{"formula": "Mn2Ga2Si", "sg": "P-3m1, #164", "xc": "PBEsol", "B0 [GPa]": 135}
{"formula": "Ca4Co8Ga11Ge", "sg": "Imm2, #44", "xc": "HSE12", "density of states within about 0.4 eV of the Fermi energy [states/eV per atom]": 0.334}
{"formula": "Sc6Zn6Sn2Si", "sg": "C2/m, #12", "xc": "OFR2", "average volume per atom [Å³/atom]": 18}
{"formula": "Hg3ZnTe4", "sg": "R3m, #160", "case": "(11-20) surface, thickness t = 6.8 Å", "xc": "PBEsol", "conduction band minimum below the vacuum level [eV]": 4.0}
{"formula": "Hf4GaGeC2", "sg": "P-6m2, #187", "case": "silicon dopant on a carbon site, 1/8 substitution", "xc": "PET-MAD-S 1.6 (machine-learned potential)", "substitution energy [eV]": 3.1}
{"formula": "FeNi2", "case": "(001)-oriented film, thickness of about 9 Å, with substitution of the outermost Fe by Co", "xc": "PBEsol", "magnetic moment per atom [Bohr magnetons per atom]": 1.2}
{"formula": "η-carbide-type Ti4Cu2O", "case": "lithium dopant on a copper site, 1/8 substitution", "xc": "PBEsol", "substitution energy [eV]": 1.2}
{"formula": "Fe9Pt2Ni", "sg": "P4/mmm, #123", "xc": "r²SCAN", "density of states within about 0.4 eV of the Fermi energy [states/eV per atom]": 0.780, "spin polarization around the Fermi energy [%]": -67.66, "largest local spin magnetic moment μ_spin [Bohr magnetons]": 2.993}
{"formula": "Bi2InO4F", "sg": "C2/m", "xc": "TASK", "calculated largest gap near EF [eV]": 3.555, "calculated gap between the highest occupied and lowest unoccupied levels [eV]": 3.555}
{"formula": "NbAgIn2", "sg": "P4/mmm, #123", "case": "neutral silver vacancy, 32-atom supercell", "xc": "MS-B86bl", "density of states within about 0.4 eV of the Fermi energy [states/eV per atom]": 0.347}
{"formula": "Cd2Hg2SSe3", "sg": "Pm, #6", "case": "neutral selenium vacancy (site 3 of 3), supercell size: 32 atoms, reference: pure elements", "xc": "r²SCAN+SOC", "remark": "doubtful: it includes the strain energy of another functional's geometry", "formation energy E_f [eV]": 2.2}
{"formula": "Sc5PS4", "sg": "Immm, #71", "case": "(001) surface, thickness t = 9.1 Å", "xc": "PBEsol", "surface energy [J/m²]": 1.2}
{"formula": "distrontium stannate (Sr2SnO4)", "sg": "P42/ncm, #138", "case": "bismuth dopant on a tin site, 1/4 substitution", "xc": "TM", "calculated largest gap near EF [eV]": 1.195, "calculated gap between the highest occupied and lowest unoccupied levels [eV]": 0.000, "measured": "undoped Sr2SnO4 (Cmce): optical gap = 4.6 eV (roughly, at an unstated temperature, by optical absorption)"}
{"formula": "CsRbNb2N4", "sg": "F-43m", "xc": "r²SCAN", "arithmetic mean of the Voigt and Reuss shear moduli [GPa]": 30.88, "VRH Young's modulus [GPa]": 84.25, "elastic stiffness constant C11 [GPa]": 128.8, "elastic stiffness constant C12 [GPa]": 90.34, "elastic stiffness constant C44 [GPa]": 42.47, "Poisson's ratio νH in the Hill approximation": 0.364}
{"formula": "ScIn2Al3N6", "sg": "Cm, #8", "case": "germanium dopant on an aluminum site (site 2 of 3), 1/9 substitution", "xc": "HSE06", "calculated largest gap near EF [eV]": 2.446, "calculated gap between the highest occupied and lowest unoccupied levels [eV]": 0.000}
{"formula": "LiH2AsOF6", "sg": "Imma", "case": "neutral F vacancy (site 1 of 2), 44-atom cell, from the pure elements", "xc": "r²SCAN", "formation energy E_f [eV]": 4.2}